{"compound": "Ga2Sc3N5", "space_group": "C2/m", "system": "+2% biaxial strain in the (010) plane", "method": "DFT (r2SCAN)", "cell length a [Å]": 9.931, "b-axis lattice constant [Å]": 4.397, "cell length c [Å]": 6.973, "D_calc [g/cm3]": 5.191, "average distance from each atom to its closest neighbor [Å]": 2.156, "shortest Sc–neighbor distance in the first coordination shell [Å]": 2.199}
{"compound": "AgAuNiSn", "space_group": "P3m1", "system": "at 5 GPa", "method": "rSCAN", "remark": "doubtful", "mean Fermi velocity ⟨vF⟩ [10⁵ m/s]": 6.443}
{"compound": "V5Re6Si", "space_group": "Cmmm", "method": "MACE-MPA-0 (machine-learned potential)", "volume per atom [Å³ per atom]": 13.9}
{"compound": "FeAu2In", "space_group": "Pmmm", "system": "-1.5% uniaxial strain along [100]", "method": "PBEsol+DMFT", "max. long-lived d moment (PM state) [μB]": 2.408, "max. d-shell μ_inst [μB]": 2.620}
{"compound": "Ti6Y2N", "space_group": "P-3m1", "system": "at 4.5 GPa", "method": "CHGNet 0.3.0 (machine-learned potential)", "volume per atom [Å³ per atom]": 17.3}
{"compound": "YScO4", "space_group": "Cm", "system": "-0.5% biaxial strain in the (001) plane", "method": "hybrid DFT (HSE06)", "calculated minimum direct band gap [eV]": 5.612, "hole effective mass mh* harmonically averaged over directions [m_e]": 1.907, "energy relative to the unstrained structure [meV per atom]": 0.596, "avg. in-plane stress (+ = tension) [GPa]": -1.422}
{"compound": "HfZrAg", "space_group": "P4/nmm", "method": "PET-MAD-S 1.6 (machine-learned potential)", "heat of formation [eV per atom]": -0.10}
{"compound": "MgCu2-type ScAl2", "system": "on the lattice of UAl2", "method": "hybrid DFT (HSE06)", "calculated band gap [eV]": 0.00, "experiment": "unstrained ScAl2 (C15 (Cu2Mg type), Fd-3m): band gap = 0 eV (a metal, no gap)"}
{"compound": "MgLa2HfO6", "space_group": "R-3", "method": "DFT-PBEsol", "remark": "without LO-TO splitting", "top zone-centre optical mode [1/cm]": 715}
{"compound": "C12H8N2O4", "space_group": "P-1", "system": "at 2 GPa", "method": "r2SCAN+D3(BJ)", "calculated band gap [eV]": 2.47}
{"compound": "NbTe2", "space_group": "P-6m2", "method": "DFT (LDA)", "density of states within about 0.4 eV of the Fermi energy [states/eV per atom]": 0.793}
{"compound": "In7AlP8", "space_group": "Amm2", "method": "PET-MAD-S 1.6 (machine-learned potential)", "bulk modulus K [GPa]": 66}
{"compound": "TiMo2S2Se4", "space_group": "P3m1", "method": "vdW-DF3-opt1", "volume per atom [Å³ per atom]": 20.2}
{"compound": "Mn4Pt5Ni", "space_group": "P4/mmm", "system": "at 1.5 GPa", "method": "DFT (r2SCAN)", "density of states within about 0.2 eV of the Fermi energy [states/eV per atom]": 0.524, "spin polarisation of the electronic states near the Fermi level [%]": -52.56, "maximum local spin moment [μB]": 4.066}
{"compound": "1T-PdSe2", "space_group": "P-3m1", "system": "+2.4% shear strain between [0001] and [1-100]", "method": "DFT (r2SCAN)", "density of states within about 0.2 eV of the Fermi energy [states/eV per atom]": 0.374, "mean Fermi velocity ⟨vF⟩ [10⁵ m/s]": 4.994, "energy relative to the unstrained structure [meV per atom]": 0.576, "shear stress [GPa]": 0.345}
{"compound": "Rb2AgBiF6", "space_group": "Fm-3m", "method": "DFT (r2SCAN)", "median energy of optical transitions [eV]": 9.287}
{"compound": "C5H5Br2N", "space_group": "Pca2_1", "system": "at 1.5 GPa", "method": "r2SCAN+rVV10", "volume per atom [Å³ per atom]": 11.9, "experiment": "C5H5Br2N (Pca21) at ambient pressure: volume = 13.58 Å³/atom (297 K, diffraction)"}
{"compound": "Al6N3As2P", "space_group": "Cm", "method": "DFT (r2SCAN)", "D_calc [g/cm3]": 3.487, "average distance from each atom to its closest neighbor [Å]": 2.030, "cell length a [Å]": 11.69, "b-axis lattice constant [Å]": 3.503, "cell length c [Å]": 9.841, "lattice parameter β (conventional cell) [°]": 114.6}
{"compound": "K2PdMg2Cl8", "space_group": "C2/m", "method": "DFT-PBEsol", "remark": "doubtful", "effective mass of electrons [m_e]": 3.26}
{"compound": "YCoOsGe2", "space_group": "I-4m2", "method": "RPA@r2SCAN", "heat of formation [eV per atom]": -0.50}
{"compound": "Ti2ZnN", "space_group": "Cmcm", "method": "DFT (r2SCAN)", "D_calc [g/cm3]": 5.754, "average distance from each atom to its closest neighbor [Å]": 2.169, "cell length a [Å]": 2.998, "b-axis lattice constant [Å]": 16.25, "cell length c [Å]": 4.149, "average distance from the Ti site to its first coordination shell [Å]": 2.179}
{"compound": "PdAgCuO4", "space_group": "Imma", "system": "+0.5% biaxial strain in the (001) plane", "method": "PBEsol+DMFT", "max. long-lived d moment (PM state) [μB]": 0.459, "max. d-shell μ_inst [μB]": 1.137, "m*/m_band": 1.893}
{"compound": "AlB2-type CrB2", "method": "DFT-PBEsol", "remark": "doubtful", "cell length c [Å]": 2.932, "experiment": "a = 2.972, c = 3.083 Å (single crystal, single-crystal neutron diffraction)"}
{"compound": "Nb4Co3Ni3Cu2", "space_group": "Pm", "system": "-1.6% biaxial strain in the (001) plane", "method": "DFT-PBEsol", "density of states within about 0.4 eV of the Fermi energy [states/eV per atom]": 1.182, "energy relative to the unstrained structure [meV per atom]": 8.599, "avg. in-plane stress (+ = tension) [GPa]": -7.046}
{"compound": "Fe2Co5", "space_group": "R-3m", "method": "r2SCAN+rVV10", "magnetic moment [Bohr magnetons per atom]": 2.09}
{"compound": "Ba2Pd2TeSeO12", "space_group": "C2", "method": "DFT (r2SCAN)", "hole effective mass mh* harmonically averaged over directions [m_e]": 3.044}
{"compound": "SbAs3Se6", "space_group": "P2_1/m", "system": "+1.6% uniaxial strain along [100], other dimensions held", "method": "PET-OMAD-S+D3(BJ) (machine-learned potential)", "energy relative to the unstrained structure [meV per atom]": 1.430, "uniaxial stress (+ tensile, − compressive) [GPa]": 1.213}
{"compound": "VSb3S8", "space_group": "R-3m", "method": "rev-vdW-DF2", "magnetic moment [Bohr magnetons per atom]": 0.05}
{"compound": "CrPd5Te", "space_group": "P4/mmm", "system": "at 4 GPa", "method": "DFT (r2SCAN)", "volume per atom [Å³ per atom]": 16.5}
{"compound": "Si3GeSn2", "space_group": "P3m1", "system": "-1% biaxial strain in the (0001) plane", "method": "GFN1-xTB (tight binding)", "energy relative to the unstrained structure [meV per atom]": 1.982, "avg. in-plane stress (+ = tension) [GPa]": -0.993}
{"compound": "C12H8AgN5O3", "space_group": "C2", "method": "DFT (LDA)", "hole effective mass mh* harmonically averaged over directions [m_e]": 3.457}
{"compound": "NiAu5In4", "space_group": "C2/m", "method": "DFT-PBEsol", "volume per atom [Å³ per atom]": 19.9}